Computed values

ordered Sn0.5Ge0.3Si0.2 in Cm, No. 8, Ge-site Al (Al_Ge) (next to 2 Si and 2 Sn), with 16.7% aluminum by PW91 => density of states within about 0.4 eV of the Fermi energy 0.163 states/eV per atom
β1-Cu3Al in Fm-3m, (110) surface, 8.3 Å film by DFT (LDA) (remark: doubtful: it includes the strain energy of another functional's geometry) => surface energy γ 2.03 J m-2
TaSi3C2Ge2 in Pm, B substituting for C (4-fold site), 25% B by DFT (LDA) => density of states within about 0.4 eV of the Fermi energy 0.296 states/eV per atom
full-Heusler MnCo2Ge by DFT-PBEsol => density of states within about 0.4 eV of the Fermi energy 0.412 states/eV per atom, near-E_F spin polarization 62.45 %, largest local magnetic moment (spin contribution) 2.983 μB [experiment: ordered moment = 3.25 μB (for Mn, XMCD)]
guanajuatite (bismuth selenide), 2D slab, 2L by DFT (LDA) => ionization potential (IP) 5.53 eV
tantalum pentoxide, (010) thin film, roughly 13 angstroms thick by DFT-PBE => ionization potential (IP) 5.60 eV
aluminum antimonide (1 1 0) surface in F-43m, No. 216, 10.9-Å-thick slab by TPSS => calculated energy band gap 0.51 eV [experiment: bulk AlSb (F-43m): band gap = 1.6 eV (300 K)]
hcp Hf in P63/mmc, neutral N interstitial, 36-atom cell, from the pure elements by SevenNet-0 (machine-learned potential) => ΔE_f -3.74 eV
Cd2SnS2Se in I4mm, No. 107, Sn-site Ga (Ga_Sn), substitution level 1/5 by DFT-r2SCAN (remark: doubtful: this method may have relaxed the cell to another structure than the given one) => substitutional energy -0.35 eV
IrSn in P-3m1, neutral Sn-on-Ir antisite, 36-atom cell, Ir-rich by PET-OMAD-S (machine-learned potential) => ΔE_f 1.75 eV
KMnFeAs2 in Cmme, (110) surface, 9.7 Å film by DFT-PBEsol => density of states within about 0.2 eV of the Fermi energy 0.677 states/eV per atom, near-E_F spin polarization -38.96 %, largest local magnetic moment (spin contribution) 2.789 μB
Na4AsBr in I4/mmm, No. 139, Br-site Te (Te_Br), substitution level 1/4 by DFT-PBEsol (remark: doubtful) => total spin magnetic moment of the cell 0.406 μB, largest local magnetic moment (spin contribution) 0.059 μB
Mo4AlCP2 in P-3m1 by DFT (LDA) => density of states within about 0.4 eV of the Fermi energy 0.770 states/eV per atom
rocksalt hafnium nitride (0 0 1) surface, 11.3-Å-thick slab by DFT (LDA) => workfunction 2.54 eV [experiment: HfN (Fm-3m): work function = 3.7 eV]
CoFe in R-3m, (11-20) surface, 5.1 Å film by DFT-PBE => workfunction 4.15 eV
rutile vanadium dioxide in P42/mnm, No. 136, vanadium-site Bi (Bi_V), substitution level 1/8 by DFT-PBEsol => density of states within about 0.4 eV of the Fermi energy 0.457 states/eV per atom, near-E_F spin polarization 66.53 %, total spin magnetic moment of the cell 5.998 μB, largest local magnetic moment (spin contribution) 1.026 μB